First-principles data

ScHTe (P-6m2) was studied in r2SCAN, where its theoretical minimum direct energy gap equals 0.85 eV.
Within r2SCAN, for the best-conducting or the mean polarisation, AlCu3Li4P4 (P-43m) is found to have a lowest plasmon energy (best-conducting or mean polarization) of 1.85 eV.
BBeLi4Pt4 (P4/m) was studied in r2SCAN, where its ΔEf equals -0.65 eV atom⁻¹.
FO2V (Cc) was studied in HSE06, where its theoretical band gap equals 3.47 eV.
AgHg2AlSe4 (I-42m) was studied in HSE06, where its theoretical minimum direct energy gap equals 0.98 eV.
Within r2SCAN+rVV10 with independent particles and r2SCAN+rVV10's gap, vacancy-ordered double perovskite Br6PtRb2 (Fm-3m) is found to have an ion-clamped dielectric constant within the independent-particle approximation (IPA) of 4.98 and a polarization anisotropy of the absorption onset of 0.00 eV.
Within r2SCAN, an upper bound, LiO5SbSi (Cc) is found to have a stabilisation energy of the polar phase relative to the non-polar reference of 0.6 meV atom⁻¹ and a polarisation switching energy barrier Eb of 0.6 meV atom⁻¹.
AgBiO3 (R-3) was studied in r2SCAN+rVV10, where its ΔEf equals -0.71 eV atom⁻¹.
trigonal kalsilite (AlKO4Si) was studied in r2SCAN (remark: without LO-TO splitting), where its top zone-centre optical mode equals 1119 cm^-1.
Cu2Li2Si2Y (R-3m) was studied in r2SCAN, where its ΔEf equals -0.47 eV atom⁻¹.
SrTh2N2F4 (P4/nmm) was studied in r2SCAN, where its net spin moment equals 0.00 μB per atom.
AsGaGe3 (R-3m) was studied in r2SCAN+D4, where its net spin moment equals 0.00 μB per atom.
KScSe2 (R-3m) was studied in PBEsol, where its net spin moment equals 0.00 μB per atom.
Cd3Cl6Hf (C2/m) was studied in rev-vdW-DF2, where its crystal density equals 4.54 g/cm^3.
IInSnTe (Pmn21) was studied in r2SCAN, where its me* equals 0.24 mₑ.
In the lab, F3Y (Pnma) shows a density of 5.07 g/cm³ and a cohesive energy of 6.14 eV per atom (heats of formation). F3Y (R-3c) was studied in r2SCAN+rVV10, where its crystal density equals 5.10 g/cm^3 and its crystal binding energy relative to isolated atoms equals 6.07 eV atom⁻¹.
CrO4Zn (Cmcm) was studied in r2SCAN+rVV10, where its crystal density equals 4.29 g/cm^3, its signed distance to the hull of all other phases (positive above) equals -58 meV atom⁻¹ and its crystal binding energy relative to isolated atoms equals 4.61 eV atom⁻¹.
NaPb3Bi (I4mm) was studied in r2SCAN, where its crystal density equals 9.31 g/cm^3, its signed distance to the hull of all other phases (positive above) equals 88 meV atom⁻¹, its crystal binding energy relative to isolated atoms equals 2.44 eV atom⁻¹ and its density of states at the Fermi level equals 0.48 per eV per atom.
Bi4Pd4Zr3 (Amm2) was studied in r2SCAN with spin-orbit coupling, where its Rashba parameter at the VBM (r2SCAN) equals 0.36 eV Å and its r2SCAN VBM valley splitting equals 0.000 meV.
Within r2SCAN, Tc2Os7C (P63/mmc) is found to have a crystal density of 19.33 g/cm^3, a signed distance to the hull of all other phases (positive above) of 165 meV atom⁻¹, a crystal binding energy relative to isolated atoms of 7.60 eV atom⁻¹ and a density of states at the Fermi level of 0.61 per eV per atom.
Cs6W2MoO12 (C2/c) was studied in HSE06, where its theoretical band gap equals 5.97 eV.
In the lab, B2Ca3N4 (phase not stated) shows a formation enthalpy of -1062.1 kJ/mol (298 K, oxide melt solution calorimetry). B2Ca3N4 (R-3m) was studied in r2SCAN, where its ΔEf equals -1.35 eV atom⁻¹.
ordered Zr0.5Ti0.5Te (P-6m2) (element: Te) was studied in PBEsol, harmonic, where its DFT-PBEsol per-axis ⟨u²⟩^(1/2) of Te at T = 298 K equals 0.068 Å.
Measurements on Se2Si (Ibam) find a highest zone-centre phonon of 515 cm⁻¹ (bulk chain structure of edge-sharing tetrahedra, Raman). Within r2SCAN+rVV10, orthorhombic Se2Si is found to have a frequency of the highest optical mode at q = 0 neglecting LO–TO splitting of 505 cm^-1, a position of the strongest Raman peak between 120 and 400 cm⁻¹ of 244 cm^-1, an absolute Raman efficiency of the dominant line in the 120–400 cm⁻¹ window of 1778.5 10⁻⁹ per cm and steradian, a total Raman scattering efficiency in the 120–400 cm⁻¹ range (excluding LO modes) of 2188.2 10⁻⁹ per cm and steradian and a Raman area ratio A_peak/A_total (strongest peak within 120–400 cm⁻¹ over full spectrum) of 52 %.
Within r2SCAN, C2CaN2S2 (P21/c) (remark: without LO-TO splitting) is found to have a top zone-centre optical mode of 2123 cm^-1.
Within r2SCAN+rVV10, LiSe2Sn (I41/amd) is found to have a crystal density of 5.36 g/cm^3, a signed distance to the hull of all other phases (positive above) of 17 meV atom⁻¹, a crystal binding energy relative to isolated atoms of 3.44 eV atom⁻¹ and a density of states at the Fermi level of 0.22 per eV per atom.
Within Boltzmann equation in PET-MAD, on a structure that the potential relaxed and DFT didn't, BaSr2Br5Cl (Pm) (temperature: 300) is found to have a coherence fraction κC/κL at 300 K (MLIP, BTE) of 38 %, a fraction of the scattering of heat-carrying phonons arising from four-phonon (4ph) processes at 300 K in a Boltzmann transport calculation with a machine learning interatomic potential (MLIP) of 14 % and a phonon mean free path at 50% cumulative lattice thermal conductivity at 300 K (BTE, machine-learning potential) of 4.5 nm.
N3NbTh (R3c) was studied in r2SCAN (remark: without LO-TO splitting), where its top zone-centre optical mode equals 866 cm^-1.
Within r2SCAN+rVV10, Br8CdF32Rb6 (P422) is found to have a dn_avg/dP of 21.21 10⁻³ per GPa, a maximum acousto-optic figure of merit M2 for longitudinal waves of 28.2 10⁻¹⁵ s³/kg and a max. Brillouin FOM (n⁷p²/ρv) of 280 10⁻⁹ m² s/kg.
Within r2SCAN, Ag2LaSi2 (I4/mmm) is found to have a crystal density of 6.90 g/cm^3, a signed distance to the hull of all other phases (positive above) of -26 meV atom⁻¹, a crystal binding energy relative to isolated atoms of 4.29 eV atom⁻¹ and a density of states at the Fermi level of 0.25 per eV per atom.
Rb6Cd8O11 (P21/c) (temperature: 200) was studied in r2SCAN, where its fractional four-phonon contribution to the inverse lifetime of heat-carrying phonons at 200 K from Boltzmann transport theory at the r2SCAN level equals 11 % and its phonon mean free path at 50% cumulative lattice thermal conductivity at 200 K (BTE, r2SCAN) equals 11.8 nm.
Within r2SCAN, AsBa2LaO6 (Fm-3m) is found to have a net spin moment of 0.00 μB per atom.